CrMnP2S6 (space group C2, monoclinic) | vdW-DF | cell volume per atom: 21.5 Å³/atom
LuBiAl2O6 (space group Fm-3m, cubic) | MACE-MPA-0 (machine-learned potential) | ΔHf: -2.71 eV per atom
VSnS4 (space group P2/m), -1.5% biaxial strain in the (100) plane | PBE+D3(BJ) (remark: not the ground state) | mean density of states in a window of roughly ±0.4 eV centred on EF: 0.494 states/eV per atom | maximum site-projected spin moment: 0.802 μB | strain energy Es: 4.007 meV atom⁻¹ | mean in-plane normal stress in the tension-positive convention: -2.314 GPa
BaTiO3 (space group Amm2) | B3LYP | theoretical direct band gap: 4.352 eV [expt.: BaTiO3 (tetragonal, P4mm): smallest direct gap 3.05 eV (single crystal, 298 K, from k^2 extrapolation, optical absorption edge)]
ZrTiSeS3O2, nanosheet | RPBE (remark: doubtful) | E_vac − E_CBM: 4.46 eV
YRu2P2 (space group I4/mmm), +2% uniaxial strain along [001] | DFT (PBE) | theoretical band gap Eg: 0.00 eV
ScInO3 (space group R3c, rhombohedral), biaxial ε∥ = -4.5%, (0001) plane | DFT (PBE) | minimum optical phonon frequency ω_min at the Γ point (imaginary modes negative): 137.8 cm^-1
Fe7Ni (space group Im-3m, cubic), +1.5% uniaxial strain parallel to [110] | MACE-MPA-0 (machine-learned potential) | strain energy Es: 1.971 meV atom⁻¹ | σ (uniaxial, tension positive): 3.591 GPa
zinc-blende InN | DFT (PBEsol) | isotropic shear modulus μ (Hill approximation): 52.73 GPa | Hill-averaged Young's modulus: 140.0 GPa | elastic stiffness coefficient c11: 172.9 GPa | elastic stiffness coefficient c12: 116.8 GPa | elastic stiffness coefficient c44: 80.31 GPa | Poisson's ratio (Voigt–Reuss–Hill average): 0.328
Bi2S3 (space group Pnma, orthorhombic), -2% uniaxial strain parallel to [010] | PBE+D3(BJ) | lattice parameter along the a axis: 11.21 Å | unit cell dimension b: 3.897 Å | cell parameter along the c axis: 11.02 Å | theoretical density: 7.094 g/cc | ⟨dNN⟩: 2.686 Å | smallest first-neighbour distance of bismuth: 2.651 Å [expt.: Bi2S3 (Pnma): a = 11.322 Å (powder X-ray diffraction, on the paper's own axes); unstrained Bi2S3 (bismuthinite, Pnma): density 6.78 g/cm³]
LuPO4 (space group P6_422, hexagonal) | HSE06@PBE | theoretical band gap Eg: 7.19 eV [expt.: LuPO4 (I41/amd): optical gap 8.6 eV (host exciton creation energy)]
Cu6SbSn (space group P4/mmm) | DFT (PBE) | cell volume per atom: 14.8 Å³/atom
rock-salt MgS (space group Fm-3m, cubic) | MACE-MPA-0 (machine-learned potential) | compression modulus: 75 GPa [expt.: bulk modulus 78.9 GPa]
Sr2HfZrO6 (space group Amm2, orthorhombic) | DFT (PBE) | cell volume per atom: 14.4 Å³/atom
Ga4Br7 (space group R-3m, rhombohedral) | DFT (PBEsol) | hole conductivity effective mass (directional harmonic mean): 2.012 mₑ
ZrSn2S6, nanosheet, cell parameters taken from TiSn2S6 | DFT-LDA | E_vac − E_CBM: 5.87 eV
Pb2HfTiO6 (space group P4/mmm, tetragonal) | DFT (PBEsol) | theoretical density: 9.448 g/cc | ⟨dNN⟩: 2.145 Å | lattice parameter along the a axis: 5.662 Å | cell parameter along the c axis: 4.039 Å | ⟨d⟩ from the Ti site to its 6 NNs: 1.970 Å
BaIn2SiGe (space group I4mm, tetragonal) | DFT (PBEsol) (remark: doubtful) | mean density of states in a window of roughly ±0.2 eV centred on EF: 0.385 states/eV per atom
B1 InSb | SCAN | mean density of states in a window of roughly ±0.2 eV centred on EF: 0.597 states/eV per atom | average Fermi velocity: 10.57 10⁵ m/s
HfTeF2 (space group P4/mmm, tetragonal) | DFT (PBEsol) | minimum optical phonon frequency ω_min at the Γ point (imaginary modes negative): -108.3 cm^-1
SnGeTe2 (space group Imma, orthorhombic) | r2SCAN meta-GGA | ΔE vs. R-3m order: 11.90 meV atom⁻¹
L12 NbRh3 | DFT (PBEsol) | mean density of states in a window of roughly ±0.2 eV centred on EF: 0.550 states/eV per atom | average Fermi velocity: 5.360 10⁵ m/s | isotropic shear modulus μ (Hill approximation): 165.5 GPa | Hill-averaged Young's modulus: 415.7 GPa | elastic stiffness coefficient c11: 447.1 GPa | elastic stiffness coefficient c12: 202.6 GPa
W6GaAl (space group Pm-3, cubic), -2.4% uniaxial strain parallel to [110] | DFT (PBEsol) | theoretical density: 16.54 g/cc | ⟨dNN⟩: 2.530 Å | smallest first-neighbour distance of gallium: 2.719 Å | maximum first-shell Ga–neighbour separation r_max: 2.787 Å | avg. transverse strain εT: 0.724 %
NiCu7 (space group C2/m, monoclinic), biaxial ε∥ = +2.4%, (001) plane | r2SCAN meta-GGA | mean density of states in a window of roughly ±0.2 eV centred on EF: 0.350 states/eV per atom
SnGeSi (space group Pmm2), -0.75% uniaxial strain along [001] | r2SCAN meta-GGA | lattice parameter along the a axis: 4.148 Å | unit cell dimension b: 4.179 Å | cell parameter along the c axis: 17.62 Å | theoretical density: 4.771 g/cc | ⟨dNN⟩: 2.510 Å | smallest first-neighbour distance of silicon: 2.423 Å
Hf2ZrTiO8 (space group P-42m, tetragonal), biaxial ε∥ = -1.5%, (001) plane | DFT-LDA | mean in-plane normal stress in the tension-positive convention: -8.101 GPa
AlP (space group P63mc), on the lattice of AlAs | DFT (PBEsol) | static relative permittivity: 11.5 [expt.: unstrained AlP (zincblende, F-43m): static permittivity 9.8 (298 K)]
Mo (space group Im-3m, cubic) | r2SCAN meta-GGA | elastic stiffness coefficient c44: 106.1 GPa | Poisson's ratio (Voigt–Reuss–Hill average): 0.299 | aggregate compressional wave velocity VP: 6.600 km/s | speed of sound (shear waves, polycrystal): 3.535 km/s | Debye temperature from elastic constants: 469.4 K [expt.: C44 110 GPa (bcc, single crystal, 298 K), Poisson's ratio 0.307, longitudinal speed of sound 6.29 km/s (293 K), transverse speed of sound 3510 m/s, Debye temperature 460 K (bcc)]
alpha-Mg3Bi2 | r2SCAN meta-GGA | theoretical density: 5.867 g/cc | ⟨dNN⟩: 2.952 Å | lattice parameter along the a axis: 4.657 Å | cell parameter along the c axis: 7.397 Å | ⟨d⟩ from the Bi site to its 7 NNs: 3.025 Å [expt.: density 5.945 g/cm³ (298 K), a = 4.666, c = 7.401 Å (D5_2 (La2O3 type))]
PbAsO3 (space group Fm-3m, cubic), at 8 GPa | MACE-MPA-0 (machine-learned potential) | cell volume per atom: 12.6 Å³/atom
Se (space group Pmma, orthorhombic), +2.4% equibiaxial strain in (100), other strain components zero | r²SCAN+D4 | mean density of states in a window of roughly ±0.2 eV centred on EF: 0.492 states/eV per atom
Hg3Zn5Te8 (space group P3m1, trigonal) | PET-OMat-S (machine-learned potential) | isotropic shear modulus μ (Hill approximation): 17.54 GPa | Hill-averaged Young's modulus: 45.62 GPa | elastic stiffness coefficient c11: 61.21 GPa | elastic stiffness coefficient c12: 29.01 GPa | elastic stiffness coefficient c13: 21.79 GPa | elastic stiffness coefficient c33: 76.12 GPa